Calculated properties

We ran r²SCAN+rVV10 on MnCo4Ga3 (R-3m) and found that its net spin moment is 0.72 μB per atom.
When TaNb2N3 (Cm) is calculated with HSE06 hybrid DFT, the D(E) averaged from about 0.2 eV below to about 0.2 eV above E_F is 0.027 states/eV per atom.
We ran HISS on CaPdSn (P4/nmm) (in the CaNiSn lattice) (remark: without LO-TO splitting) and found that its top zone-centre optical mode is 220 1/cm.
When Mn2AlIn3 (Fmmm) is calculated with PET-OMat-S (machine-learned potential), the formation energy is 0.07 eV atom⁻¹.
When Mg2CdZnTeSe3 (Pmm2) is calculated with r2SCAN meta-GGA, the average bond length from Se to its 4 closest atoms is 2.591 Å.
We ran HSEsol on In2BiSbSe4 (P2/m) ((001) plane strained biaxially by -0.8%) and found that its calculated bandgap energy is 0.00 eV.
We ran SG4 on NiAgCu2 (P4mm) and found that its resistivity–mean free path product in the basal plane is 8.373 10⁻¹⁶ Ω m² and its bulk resistivity × MFP, c direction is 9.591 10⁻¹⁶ Ω m².
We ran r2SCAN meta-GGA on Hf2GaAl3 (R-3m) and found that its length of lattice vector a is 5.250 Å, its c-axis length is 12.73 Å, its mass density is 8.324 g/cm3 and its average nearest-neighbour interatomic distance is 2.758 Å.
When Pb2CdSnTe4 (P4mm) ((110) plane strained biaxially by -1.6%) is calculated with optPBE-vdW, the calculated bandgap energy is 0.00 eV.
When Zr3S4Te2 (P-3m1) ((0001) plane strained biaxially by +1%) is calculated with r²SCAN+rVV10, the length of lattice vector a is 3.806 Å, the c-axis length is 18.55 Å, the mass density is 4.690 g/cm3, the average nearest-neighbour interatomic distance is 2.648 Å, the shortest center-to-vertex distance in the Te coordination polyhedron is 2.912 Å and the distance from Te to its farthest first-shell neighbor is 2.912 Å.
We ran PET-OMat-S (machine-learned potential) on Sc2In2Ga3N7 (R3m) and found that its lowest optical phonon frequency at Γ (imaginary shown as negative) is -101.7 1/cm.
When Ba2As (I4/mmm) is calculated with PET-MAD-S 1.6 (machine-learned potential) (remark: without LO-TO splitting), the top zone-centre optical mode is 137 1/cm.
When NaBeAs (P-6m2) is calculated with PBEsol+D3(BJ), the V/N is 17.9 A^3/atom. In the lab, NaBeAs (P63/mmc) shows a volume of 18.85 Å³/atom (diffraction).
We ran PBEsol+U+SOC on DyTi2Co2 (I4/mmm) (uniaxial [100] strain of +1.5%) and found that its net spin moment is 1.03 μB per atom.
When Na2MgSnSe4 (I-4) (P = 2 GPa) is calculated with DFT (PBEsol), the lowest optical phonon frequency at Γ (imaginary shown as negative) is 51.81 1/cm, the average electronic part of the relative permittivity is 5.782, the static refractive index n(0) averaged over directions is 2.405 and the extraordinary minus ordinary refractive index is -0.055.
We ran DFT (PBEsol) on InGaSSe2 (Cc) (remark: doubtful) and found that its static dielectric constant ε_0 is 12.3.
We ran HISS on CsYIn2Br6 (R3) and found that its Debye temperature derived from elastic moduli is 69.00 K.
When Ti3Ge (Pm-3m) is calculated with PET-MAD-S 1.6 (machine-learned potential), the V/N is 16.0 A^3/atom.
When Ni9Fe2Sn (Immm) is calculated with DFT (PBEsol), the V/N is 11.2 A^3/atom.
When GePtS3Se (C2/m) is calculated with PET-OMAD-S (machine-learned potential), the formation energy is -0.40 eV atom⁻¹.
When Hf3VAl2C2 (P3m1) is calculated with DFT (PBEsol), the bulk modulus is 144 GPa.
When K3AuSeS (R3c) is calculated with DFT-LDA, the V/N is 30.7 A^3/atom.
We ran DFT (PBEsol) on LaHgO6I (P312) and found that its formation energy is -1.30 eV atom⁻¹.
We ran DFT (PBEsol) on In2Al3As2Sb3 (R3m) ((0001) plane strained biaxially by -1.5%) and found that its V/N is 28.1 A^3/atom.
When CsRbLi2Se2 (P4mm) is calculated with DFT (PBEsol), the mass density is 3.988 g/cm3, the average nearest-neighbour interatomic distance is 2.923 Å, the length of lattice vector a is 4.593 Å, the c-axis length is 7.701 Å and the Rb-site bond length averaged over the 9 nearest neighbours is 3.474 Å.
When Ag2ZnSnS2Se2 (Fmm2) is calculated with HSE06 hybrid DFT, the V/N is 24.8 A^3/atom.
When Sr3Ca3CoCu2Al3 (Cm) is calculated with DFT (PBEsol), the V/N is 29.6 A^3/atom.
When Sr4Mg2BiAsSb2 (Pm) is calculated with DFT (PBEsol), the shear sound speed (polycrystalline) is 1.755 km/s and the Debye temperature derived from elastic moduli is 184.1 K.
We ran MN15-L on AlTe (aluminum monotelluride) (R3m) (P = 2 GPa) and found that its calculated bandgap energy is 0.95 eV.
When CuGeSb (P2_13) is calculated with MACE-MPA-0 (machine-learned potential), the V/N is 20.3 A^3/atom.
We ran PET-OMAD-S+D3(BJ) (machine-learned potential) on orthorhombic tridymite (silica) (C222_1) ((100) plane strained biaxially by +1%) and found that its total energy per atom referenced to zero strain is 0.784 meV atom⁻¹ and its average of the two in-plane principal stresses (tension taken as positive) is 0.859 GPa.
We ran PET-OMat-S (machine-learned potential) on Zn2STe (R3m) (+1.8% shear strain between [0001] and [1-100]) and found that its total energy per atom referenced to zero strain is 0.522 meV atom⁻¹ and its shear stress τ is 0.390 GPa.